tetragonal chalcocite (Cu$_2$S), +1% strain along [110], no Poisson relaxation by PET-OMat-S (machine-learned potential) (remark: without LO-TO splitting) → top zone-centre optical mode 303 cm-1
rocksalt PbSe (space group Fm$\bar{3}$m), ε$_{biax}$ = +1% in the (001) plane by DFT-PBEsol (remark: without LO-TO splitting) → top zone-centre optical mode 57 cm-1 [expt.: unstrained PbSe (Fm-3m): zone-centre TO phonon = 44 cm⁻¹ (300 K)]
In$_3$PAs$_2$ (space group Imm2) by GFN1-xTB (tight binding) (remark: without LO-TO splitting) → top zone-centre optical mode 326 cm-1
wurtzite AlAs (space group P63mc) by DFT-PBE (remark: without LO-TO splitting) → top zone-centre optical mode 349 cm-1 [expt.: AlAs (zinc blende, F-43m): highest zone-centre phonon = 363 cm⁻¹ (Raman)]
wurtzite GaSb (space group P6$_3$mc), ε$_{biax}$ = -1% in the (10$\bar{1}$0) plane by DFT-PBEsol (remark: without LO-TO splitting) → top zone-centre optical mode 226 cm-1 [expt.: unstrained GaSb (zinc blende, F-43m): highest zone-centre phonon = 225.6 cm⁻¹ (Raman scattering)]
lithium lead phosphide LiPbP (space group P4$_2$/mmc) by PET-MAD-S 1.6 (machine-learned potential) (remark: without LO-TO splitting) → top zone-centre optical mode 590 cm-1
Ta2ZnSn (space group Pmmm) by PET-OMAD-S (machine-learned potential) (remark: without LO-TO splitting) → top zone-centre optical mode 206 cm-1
TaNb2AsO10 (space group P-4) by PET-OMat-S+D3(BJ) (machine-learned potential) (remark: without LO-TO splitting) → top zone-centre optical mode 992 cm-1